Calculated properties

With SCAN+rVV10, we obtain for a (001)-oriented film of MgZrN2 (film thickness ca. 11 Å, Miller–Bravais indices {11-20} in the hexagonal parent, Cd substitution at the outermost Mg positions) a calculated band gap of 1.6 eV.
With vdW-DF3-opt1, we obtain for Ru2PtNiAl4 (P4/mmm) a calculated band gap of 0.0 eV.
Calculations on the (100) surface of tetragonal Zr2TaSi2 (#127) (d_slab = 6.8 Å) with DFT-HSE06 yield a calculated band gap of 0.0 eV.
With AM05, we obtain for monoclinic Ba3In2Bi4 (#12) a calculated band gap of 0.0 eV.
Calculations on the (11-20) surface of Be2Zn3Se5 (R3m) (5.8 Å film) with DFT-PBEsol yield a calculated band gap of 1.8 eV.
With r2SCAN+D3(BJ)-ATM, we obtain for the (11-20) surface of hexagonal SrAuBi (#187) (d_slab = 11.9 Å) a calculated band gap of 0.0 eV.
With HSEsol, we obtain for the (11-20) surface of trigonal SrRuAlO6 (#149) (d_slab = 5.0 Å) a calculated band gap of 1.0 eV.
Calculations on tetragonal Ru2RhNi2Al5 (#99) with DFT-HSE06 yield a calculated band gap of 0.0 eV.
Calculations on the (10-10) surface of La6GaSn2 (P-62m) (14.1 Å film) with DFT-r2SCAN yield a calculated band gap of 0.0 eV.
Calculations on the (11-20) surface of Ta4C2SbAs (P-6m2) (8.3 Å film) with DFT-HSE06 yield a calculated band gap of 0.0 eV.
Calculations on the (100) surface of tetragonal PbClI (#129) (d_slab = 7.1 Å) with HISS+SOC yield a calculated band gap of 2.6 eV.
Calculations on the (110) surface of Ca2In2Bi3 (C2/m) (8.7 Å film) with DFT-HSE06 yield a calculated band gap of 0.0 eV.
Calculations on the (10-10) surface of Ba2SrSb2 (P-3m1) (9.9 Å film) with TASK yield a calculated band gap of 1.1 eV.
Calculations on the (100) surface of Cd5SeTe4 (Imm2) (9.1 Å film) with DFT-r2SCAN yield a calculated band gap of 1.8 eV. In the lab, bulk Cd5SeTe4 (alloy, F-43m) shows a band gap of 1.43 eV (photoluminescence).
Calculations on rhombohedral Sc2SbTe (#160) with DFT-HSE06 yield a calculated band gap of 0.0 eV.
Calculations on hexagonal Ti6CuAlGa (#174) with HSE12 yield a calculated band gap of 0.0 eV.
Calculations on monoclinic ordered Mg0.4Zn0.4Cd0.2Se0.8Te0.2 (#8) with DFT-HSE06 yield a calculated band gap of 1.6 eV.
Calculations on monoclinic Sc4AsTe4 (#12) with DFT-r2SCAN yield a calculated band gap of 0.0 eV.
Calculations on tetragonal Pt8Ag (#139) with DFT-r2SCAN yield a calculated band gap of 0.0 eV.
With DFT-PBEsol, we obtain for the (100) surface of tetragonal Mg2HfGa5 (#139) (d_slab = 4.0 Å) a calculated band gap of 0.0 eV.
Calculations on the (100) surface of CsAlTe2 (C2/c) (11.1 Å film) with DFT (LDA) yield a calculated band gap of 1.6 eV.
With HISS, we obtain for the (001) surface of MnSi2 (I4/mmm) (7.3 Å film) a calculated band gap of 0.0 eV.
With TASK, we obtain for the (110) surface of Li2O (P42/mnm) (12.1 Å film) (remark: doubtful) a calculated band gap of 2.7 eV. In experiments on bulk Li2O (Fm-3m), the band gap is 8.0 eV (single crystal).
With DFT-r2SCAN, we obtain for the (10-10) surface of trigonal Ru2IrO6 (#164) (d_slab = 11.9 Å) a calculated band gap of 0.0 eV.